First-principles data

According to r²SCAN+D3, alpha-V2O5 (Pmmn) has an E_f of -2.45 eV per atom. Experimentally, it has a formation enthalpy of -370.6 kcal/mol (298.15 K).
At the r²SCAN level, monoclinic Mg1 O9 V8 (C2/m) shows an E_f of -2.30 eV per atom.
At the r²SCANh level, orthorhombic Be3 Ge4 Li8 O15 (Cmc2_1) shows an E_f of -2.29 eV per atom.
According to r²SCAN, hexagonal Pa3 Ru3 Th4 (P6_3mc) has an E_f of -0.37 eV per atom.
According to r²SCAN+rVV10, LiBaAs7 (Ama2) has an E_f of -0.43 eV per atom.
According to r²SCAN+rVV10, orthorhombic Bi3 In2 Na3 (Cmcm) has an E_f of -0.31 eV per atom.
At the r²SCAN level, orthorhombic Be1 Mn1 Pt1 (Cmcm) shows an E_f of -0.64 eV per atom.
According to r²SCAN+rVV10, RbNaTe (P4/nmm) has an E_f of -1.21 eV per atom.
At the GGA-PBE level, triclinic Al1 Cs1 Ge2 S6 (P1) shows an E_f of -0.77 eV per atom.
At the r²SCAN+rVV10 level, monoclinic Ag2 Cd1 Ra1 Sb2 (P2_1/m) shows an E_f of -0.44 eV per atom.
At the r²SCAN level, orthorhombic Co3 Fe1 Ge2 (Immm) shows an E_f of -0.10 eV per atom.
According to r²SCAN+rVV10, cubic Br6 K2 Na1 Sc1 (Fm-3m) has an E_f of -1.92 eV per atom.
At the r²SCAN level, orthorhombic B6 Lu3 Os8 (Fmmm) shows an E_f of -0.41 eV per atom.
At the r²SCAN+U level, monoclinic Mn1 O2 Ra1 (P2_1/c) shows an E_f of -2.34 eV per atom.
At the GGA-PBE level, tetragonal Li1 O3 Pa1 (I4_1/amd) shows an E_f of -3.06 eV per atom.
At the r²SCAN+rVV10 level, orthorhombic Bi1 O6 Pd2 Zn1 (Cccm) shows an E_f of -0.95 eV per atom.
At the r²SCAN+rVV10 level, inverse trirutile V2WO6 shows an E_f of -2.59 eV per atom.
According to r²SCAN, tetragonal Sb2 V1 (I4/mcm) has an E_f of -0.09 eV per atom.
According to optB86b-vdW, Cd(NH3)I2 (Cm) has an E_f of -0.46 eV per atom.
According to r²SCAN+rVV10, Cs4KBr5 (Amm2) has an E_f of -2.02 eV per atom.
At the r²SCAN level, hexagonal Ag1 Cd1 (P-62m) shows an E_f of -0.04 eV per atom. In experiments on Ag1 Cd1 (Pm-3m), the formation enthalpy is -18 kJ/mol.
At the GGA-PBE level, orthorhombic K2 S3 (Cmc2_1) shows an E_f of -0.81 eV per atom. In the lab, it shows a formation enthalpy of -0.983 eV/atom (orthorhombic).
At the r²SCAN+U+rVV10 level, triclinic Br3 V1 (P-1) shows an E_f of -1.05 eV per atom. In the lab, Br3 V1 (BiI3 type, R-3) shows a formation enthalpy of -447 kJ/mol.
According to HSE, trigonal Al1 Ge1 O4 Tl1 (P31c) has an E_f of -2.04 eV per atom.